DFT results

HgSiSe3 (space group I-42d)
functional: r²SCAN+rVV10
volume: 26.5 Å³/atom

Ta-Pt compound TaPt2 (space group Immm)
functional: r²SCAN
volume: 15.8 Å³/atom
expt.: TaPt2 (Cmcm): volume = 15.90 Å³/atom (diffraction)

YPd3Pt2 (space group P6/mmm)
functional: GGA-PBE
volume: 18.2 Å³/atom

CaNi2As2 (space group I4/mmm)
functional: GGA-PBE
volume: 16.8 Å³/atom

Rb2InAlF6 (space group Fm-3m)
functional: r²SCAN+rVV10
volume: 16.8 Å³/atom

GePoO4 (space group P2/c)
functional: r²SCAN
volume: 11.6 Å³/atom

AlSbI5 (space group C2), non-spin-polarized
functional: r²SCAN+D4
volume: 45.1 Å³/atom

lutetium beryllium fluoride LuBeF5 (space group C2/c)
functional: r²SCAN
volume: 14.7 Å³/atom

sodium lithium gold oxide Na2Li3AuO4 (space group C2/m)
functional: r²SCAN+rVV10
volume: 11.6 Å³/atom

ordered K0.25Na0.75H (space group R-3m)
functional: r²SCAN+rVV10
volume: 15.5 Å³/atom

La-Mg-Pb compound LaMgPb (space group P-62m)
functional: r²SCAN
volume: 29.5 Å³/atom

CaScRuH6 (space group F-43m)
functional: r²SCAN
volume: 9.3 Å³/atom

Sr3(BO3)2 (space group R-3c)
functional: r²SCAN
volume: 13.5 Å³/atom
expt.: volume = 13.48 Å³/atom (diffraction)

NbMoO5(OH) (space group Pc)
functional: r²SCANh
volume: 12.2 Å³/atom

gallium niobium telluride GaNbTe (space group P4/nmm)
functional: r²SCAN+rVV10
volume: 19.5 Å³/atom

rubidium strontium tantalum oxide Rb2SrTa2O7 (space group I4/mmm)
functional: r²SCAN
volume: 15.0 Å³/atom

strontium platinum sulfide SrPtS (space group Cmc2_1)
functional: r²SCAN
volume: 24.6 Å³/atom

Sr2Ca2SbBr5 (space group Immm)
functional: r²SCAN+rVV10
volume: 32.8 Å³/atom

Sc3Hg3CN (space group P3m1)
functional: r²SCAN+rVV10
volume: 17.2 Å³/atom

double hexagonal close-packed iron monohydride
functional: r²SCAN
volume: 6.8 Å³/atom

Mn3Pt (space group I4/mmm)
functional: r²SCAN
volume: 14.6 Å³/atom
expt.: Mn3Pt (Pm-3m): volume = 14.08 Å³/atom (diffraction)

barium gold titanium sulfide BaAu2TiS4 (space group I222)
functional: r²SCAN
volume: 25.2 Å³/atom

hafnium copper phosphide HfCu2P2 (space group P-3m1)
functional: r²SCAN
volume: 15.2 Å³/atom

Ba6CdSn3Nb2O18 (space group I4mm)
functional: r²SCAN
volume: 14.3 Å³/atom